First-principles data

formula; space group; system; theory; remark; result; observed
B2 Fe1 Ni1; Pmc21, orthorhombic; biaxial ε∥ = +0.75%, (001) plane; PET-MAD-S 1.6 (machine-learned potential); -; "E_strain 1.288 meV atom⁻¹; mean in-plane stress (negative in compression) 3.496 GPa"; -
Ge3Si3N8; Pm; -; DFT-LDA; doubtful; me* 0.47 m₀; -
In2 S1 Se1; -; nanosheet; PBEsol+D3; -; computed electronic band gap 1.85 eV; -
Li2 Mg1; Fd-3m, cubic; -; MACE-MPA-0 (machine-learned potential); -; "G_VRH 10.67 GPa; Hill Young's modulus EH 27.41 GPa; elastic stiffness constant C11 33.33 GPa; elastic stiffness constant C12 15.12 GPa; elastic stiffness constant C44 11.86 GPa; Hill-averaged Poisson ratio 0.284"; -
N2 V1 Zr1; Pmmn, orthorhombic; -; GGA-PBE; -; "ρ_calc 6.660 g cm⁻³; average nearest-neighbor distance 2.140 Å; cell length a 3.099 Å; cell parameter along the b axis 4.445 Å; cell length c 6.160 Å; average nearest-neighbor distance at the 6-coordinate V site 2.159 Å"; -
Bi2 Gd1 I1 O4; P4/mmm, tetragonal; -; GGA-PBEsol; -; volume per atom 18.2 Å³ per atom; volume = 18.45 Å³/atom (diffraction)
Ga2NP; Cm; -1% uniaxial strain along [100]; PET-OMat-S (machine-learned potential); -; volume per atom 15.8 Å³ per atom; -
Ba2 Cu1 O6 Tl2; I4/mmm, tetragonal; -1.5% [001] uniaxial strain, lateral dimensions fixed; GGA-PBEsol; -; computed electronic band gap 0.00 eV; -
NiAg3; Cmmm; -; EAM (force field); -; volume per atom 15.9 Å³ per atom; -
Ga5 In1 N6; Cm, monoclinic; uniaxial [001] strain of +3%; r2SCAN meta-GGA; -; "cell length a 16.83 Å; cell parameter along the b axis 3.224 Å; cell length c 5.438 Å; ρ_calc 6.161 g cm⁻³; average nearest-neighbor distance 1.969 Å; minimum distance from N to its nearest neighbors 1.918 Å"; -
TiPBr; P-6m2; -1.5% biaxial strain in the (0001) plane; rVV10; -; "cell length a 3.629 Å; ρ_calc 3.834 g cm⁻³; average nearest-neighbor distance 2.531 Å; minimum distance from Br to its nearest neighbors 2.682 Å; first-shell Br bond distance (max.) 2.682 Å; lattice strain Δd/d0 of the (0001) planes 0.562 %"; -
Al2 Ni1 Rh1; P4/mmm, tetragonal; -; AM05; -; "DOS near EF (about ±0.2 eV) 0.419 states/eV per atom; average Fermi velocity 4.781 10⁵ m/s"; -
N2 Ta1 V1; P3m1, trigonal; -; PET-OMAD-S (machine-learned potential); -; elastic stiffness constant C44 41.72 GPa; -
Bi1 Hf2 K1 O6; Amm2, orthorhombic; -; GGA-PBEsol; -; formation energy per atom -2.70 eV atom⁻¹; -
B2 MgSc; Pm-3m, cubic; -; PBEsol+U; -; volume per atom 22.6 Å³ per atom; -
Mg1 O2 Zn1; Cm, monoclinic; uniaxial [010] strain of -2.4%; HSE06@PBE; -; computed Eg^dir 3.577 eV; Mg1 O2 Zn1 (alloy, P63mc): band gap = 4.5 eV (film)
Ba3 Nb2 O9 Zr1; Cmmm, orthorhombic; -; GGA-PBEsol; -; formation energy per atom -3.14 eV atom⁻¹; -
MoSSe; -; sheet; HSE06@PBE; doubtful; electron affinity χ 3.14 eV; -
Ge1 Si3 Ti4; R3, rhombohedral; -; MACE-MPA-0 (machine-learned potential); -; volume per atom 15.3 Å³ per atom; -
Ge5 Sn3; P3m1, trigonal; uniaxial [11-20] strain of +2.25%; r2SCAN meta-GGA; -; DOS near EF (about ±0.2 eV) 0.118 states/eV per atom; -
NbW3; Cmmm; -; GGA-PBEsol; -; "ρ_calc 16.68 g cm⁻³; average nearest-neighbor distance 2.724 Å; cell length a 3.170 Å; cell parameter along the b axis 4.492 Å; cell length c 9.008 Å; average nearest-neighbor distance at the 8-coordinate Nb site 2.771 Å"; -
CoNiGeSi; Pm; -2.4% uniaxial strain along [100]; GGA-PBEsol; -; volume per atom 12.3 Å³ per atom; -
Ge1 O6 Te2; P21/c, monoclinic; uniaxial [001] strain of +1%; GGA-PBEsol; -; volume per atom 14.7 Å³ per atom; unstrained Ge1 O6 Te2 (P21/c): volume = 14.81 Å³/atom (293 K, diffraction)
Al3 As1 P2; Imm2, orthorhombic; -; GFN1-xTB (tight binding); -; compression modulus 69 GPa; -
Be1 Bi1 Li1; P63/mmc, hexagonal; -; GGA-PBE; -; "hole eff. mass (directional harmonic avg.) 0.196 m₀; G_VRH 20.73 GPa; Hill Young's modulus EH 51.58 GPa; elastic stiffness constant C11 121.8 GPa; elastic stiffness constant C12 37.34 GPa"; -
Nb2 S1 Se2 Te1; -; nanosheet, in-plane uniaxial ε = +2%, ⊥ shortest lattice translation, other dimensions kept constant; GGA-PBE; -; "DOS near EF (about ±0.2 eV) 0.839 states/eV per atom; E_strain 3.758 meV atom⁻¹; uniaxial stress as force per unit width (positive for tension) 1.690 N/m"; -
C1 Ge3; P63mc, hexagonal; -; DFT-LDA; -; formation energy per atom 0.57 eV atom⁻¹; -
Cu1 Pd2 Sb1; P-6m2, hexagonal; -; PW91; -; "DOS near EF (about ±0.2 eV) 0.464 states/eV per atom; average Fermi velocity 6.624 10⁵ m/s"; -
WS3; P4/nmm; -; GGA-PBE; without LO-TO splitting; maximum zone-center phonon frequency (no LO-TO splitting) 525 cm-1; -
MgAg2SiS4; I-42m; -; MACE-MPA-0 (machine-learned potential); -; volume per atom 22.3 Å³ per atom; -
Ge1 Se4 Sn1; P-3m1, trigonal; uniaxial [0001] strain of -1.2%; DFT-LDA; -; volume per atom 22.7 Å³ per atom; -
CsCl-type CuZr; -; -; EAM (force field); -; volume per atom 16.7 Å³ per atom; -